Computed values

Task: estimate the r2SCAN+U result for Co1 Fe1 K2 O4 (#7).
Answer: formation energy -1.59 eV per atom

Measurements on SnSe (Pnma) find a formation enthalpy of -83.27 kJ/mol (298 K, Knudsen effusion mass spectrometry).
Task: estimate the r2SCAN+rVV10 result for SnSe (P-3m1).
Answer: formation energy -0.37 eV per atom

Task: estimate the r2SCAN+rVV10 result for Co1 Cs1 Sc1 Se3 (#63).
Answer: formation energy -1.38 eV per atom

Task: estimate the r²SCAN result for Cd1 Gd1 Hg2 (#225).
Answer: formation energy -0.42 eV per atom

Task: estimate the r²SCAN result for Pt5 Tm1 (#216).
Answer: formation energy -0.68 eV per atom

Task: estimate the r²SCAN result for As1 O4 Sc1 (#88).
Answer: formation energy -2.46 eV per atom

Task: estimate the r2SCAN+U result for Y2FeMoO7 (Imma).
Answer: formation energy -2.85 eV per atom

In experiments on Li1 Ni1 O2 (R-3m), the formation enthalpy is -593.2 kJ/mol (powder, 298 K, high-temperature oxide melt drop solution calorimetry).
Task: estimate the r2SCAN+U result for Li1 Ni1 O2 (#59).
Answer: formation energy -1.50 eV per atom